Computed values

Ti2VBi [P4/mmm] by r²SCAN → crystallographic density Dx 8.325 g/cm3, mean distance to the closest neighbouring atom 2.783 Å, a-axis length 3.453 Å, lattice constant c 5.951 Å, mean bond length between the V site and its 10 nearest neighbours 2.828 Å
Rb2KTlBr4 [P2/m] by LDA (remark: without LO-TO splitting) → top zone-centre optical mode 132 cm⁻¹
ZrMgTeO6 [P312, trigonal], +1% (11-20) biaxial strain by PET-MAD-S 1.6+D3(BJ) (machine-learned potential) → lowest zone-center optical phonon frequency (negative if imaginary) 61.40 cm⁻¹
AuRb2H [R-3m, rhombohedral] by DD-PBE0 → theoretical bandgap energy 3.74 eV
ordered Mg0.5Zn0.5S0.25Te0.75 [Cm, monoclinic] by PBEsol → K0 46 GPa
CuSiAsSe [R3m, rhombohedral], in the CuSiAsS lattice by r²SCAN → average DOS within approximately ±0.2 eV of the Fermi level 0.069 states/eV per atom
TaAlSi [Fdd2] by HSE06 → lowest zone-center optical phonon frequency (negative if imaginary) 97.52 cm⁻¹
Zr3Se4Te2 [P3m1] by optPBE-vdW → formation energy from the elements -1.23 eV/atom
LiBaOH [P4/nmm] by PBEsol → volume per atom 14.1 Å^3/atom
ordered Ba0.5Ca0.5AuAs0.75P0.25 [Cm, monoclinic] by r²SCAN → a-axis length 18.67 Å, unit-cell parameter b 4.456 Å, lattice constant c 7.722 Å, crystallographic density Dx 7.936 g/cm3, mean distance to the closest neighbouring atom 2.795 Å, lattice angle β of the conventional cell 114.4 degrees
1T-ZrS2 by rVV10 → volume per atom 23.1 Å^3/atom
ZrSrSi2O7 [C2, monoclinic] by BLYP (remark: doubtful: it includes the strain energy of another functional's geometry) → formation energy from the elements -3.19 eV/atom
PdTe2 [Pnnm] by PET-OMat-S (machine-learned potential) → volume per atom 26.1 Å^3/atom; vs experimental value: PdTe2 (P-3m1): volume = 23.90 Å³/atom (113 K, diffraction)
LaYO3 [P63/mmc] by r²SCAN → volume per atom 16.7 Å^3/atom
Tl2CaTe4 [Cccm, orthorhombic] by PBEsol → K0 28 GPa
CdCu2SiS2Te2 [C2, monoclinic], ε = +2% along [001], all other strain components zero by HSE06 → theoretical bandgap energy 1.57 eV
CuSn2O2Cl2 [C2/m, monoclinic] by r²SCAN (remark: doubtful: it includes the strain energy of another functional's geometry) → formation energy from the elements -1.12 eV/atom
In2Ga2AsP3 [R3m], at 0.5 GPa by SOGGA (remark: without LO-TO splitting) → top zone-centre optical mode 469 cm⁻¹
CoNiAg [Imm2], on the lattice of CoNiCu by EAM (force field) → lowest zone-center optical phonon frequency (negative if imaginary) 161.4 cm⁻¹
SnPbBa2Se3S [Pm, monoclinic], in the Ba2CaSnSe3S lattice by r²SCAN → lowest zone-center optical phonon frequency (negative if imaginary) 28.93 cm⁻¹
AlMn3Cr2 [P4/mmm, tetragonal], +1.5% (001) biaxial strain by HSEsol → lowest zone-center optical phonon frequency (negative if imaginary) 127.1 cm⁻¹
CuMoTi [P4/nmm, tetragonal], +0.75% (100) biaxial strain by PET-MAD-S 1.6 (machine-learned potential) → volume per atom 14.6 Å^3/atom
NaAcSbH [P-6m2], -1% uniaxial strain along [0001] by rVV10 → theoretical bandgap energy 0.54 eV
LaTiTaO6 [P-31c], +1% biaxial strain in the (0001) plane by PET-OMAD-S (machine-learned potential) → volume per atom 13.5 Å^3/atom